formula, symmetry, theory, remark, average volume per atom [Å³ per atom], experiment
CaLaIrZn, "C2, no. 5", HSE06 hybrid DFT, -, 25, -
ScTiNi5Pd, P4/mmm, DFT (PBEsol), -, 12, -
Zn6S5Se, "R3, no. 146", HSE06 hybrid DFT, -, 20, -
Cu3ScAl2SiSe8, "P-4, no. 81", PET-OMat-S (machine-learned potential), -, 24, -
BSe, "R3m, no. 160", r²SCAN+D3(BJ), -, 16, -
ordered Hf2.5Zr0.5ZnO, "Amm2, no. 38", MACE-MPA-0 (machine-learned potential), -, 16, -
Ba2Ga2O5, "C2/m, no. 12", HSE06 hybrid DFT, -, 15, -
Ba4GeTeIBr, "P2/m, no. 10", SG4, -, 41, -
PbPo, "Fm-3m, no. 225", DFT (PBEsol), -, 36, volume = 35.77 Å³/atom (diffraction)
CdAl4SbP3Se, Pm, HSE06 hybrid DFT, -, 23, -
K2Sn3Te5, "C2/m, no. 12", HSE06 hybrid DFT, -, 38, -
La4Bi2AsTe, "P2/m, no. 10", MACE-MPA-0 (machine-learned potential), -, 34, -
TiTaNi2AlSi3, "Pmm2, no. 25", DFT-LDA, -, 13, -
Ga2B4AsSb5, "Pmm2, no. 25", DFT (PBEsol), -, 20, -
Mn3Fe9Co2Ni, "Cm, no. 8", r2SCAN meta-GGA, doubtful, 12, -
La4RuAu3, "Pmm2, no. 25", PET-OMAD-S (machine-learned potential), doubtful: it relaxed to a cell whose proportions differ from the given one's by over 8%, 26, -
Na3Bi3ZrS8, "R-3m, no. 166", DFT (PBEsol), -, 24, -
HgZnS2, Pna21, HSE06 hybrid DFT, -, 23, -
SbGaO3, Cm, DFT (PBEsol), -, 13, -
LaLuO3, "P3m1, no. 156", MACE-MPA-0+D3(BJ) (machine-learned potential), -, 14, -
CaYIr2Ga, Imm2, r2SCAN meta-GGA, -, 20, -
ordered Ba0.5Sr0.25Ca0.25O, "P4/mmm, no. 123", HSE06 hybrid DFT, -, 19, -
Ti3Fe, C2/m, DFT (PBEsol), -, 14, -
TaAg2Pt2, "Cm, no. 8", HSE06 hybrid DFT, -, 16, -